Bi₂FeAlO₆ (P4/mmm), under 1.5 GPa / optB88-vdW / electronic density of states near the Fermi level (within about 0.2 eV): 0.328 states/eV per atom / spin polarization P close to the Fermi level: -61.25 %
Cu (Fm-3m) / GGA-PBE / electronic density of states near the Fermi level (within about 0.2 eV): 0.305 states/eV per atom / mean Fermi speed: 10.89 10⁵ m/s
FeCo₂NiB₄ (Pm), (100) in-plane biaxial strain of -4.5% / GGA-PBE / electronic density of states near the Fermi level (within about 0.2 eV): 0.275 states/eV per atom / spin polarization P close to the Fermi level: -21.57 % / maximum site-projected spin moment: 0.266 Bohr magnetons / average in-plane normal stress (+ tensile, − compressive): -23.88 GPa
CrNbCSi (R3m), (0001) in-plane biaxial strain of -2.4% / GGA-PBE / electronic density of states near the Fermi level (within about 0.2 eV): 0.886 states/eV per atom / mean Fermi speed: 2.749 10⁵ m/s / spin polarization P close to the Fermi level: -17.31 % / maximum site-projected spin moment: 0.386 Bohr magnetons
RuNiGe₄ (R3̄m) / GGA-PBEsol / electronic density of states near the Fermi level (within about 0.2 eV): 0.482 states/eV per atom
Ti₂PtAu (P4/mmm), using the Ti₂PtCu cell parameters / GGA-PBEsol / electronic density of states near the Fermi level (within about 0.2 eV): 1.299 states/eV per atom
A15 Mo₃Al (Pm3̄n), +2.4% biaxial strain parallel to (001), zero out-of-plane strain / LDA (VWN) / electronic density of states near the Fermi level (within about 0.2 eV): 0.486 states/eV per atom
Ti (P6/mmm), under 6 GPa / GGA-PBE / electronic density of states near the Fermi level (within about 0.2 eV): 0.955 states/eV per atom / polarization-averaged intraband plasma energy: 3.323 eV / ω_p (basal plane): 3.291 eV / intraband plasma frequency ω_p (E ∥ c): 3.386 eV / direction-averaged ρλ: 13.47 10⁻¹⁶ Ω m² / basal-plane ρλ: 13.19 10⁻¹⁶ Ω m²; vs lab value: Ti (P63/mmc) at ambient pressure: plasma energy = 2.52 eV (Drude fit by eye to infrared optical constants)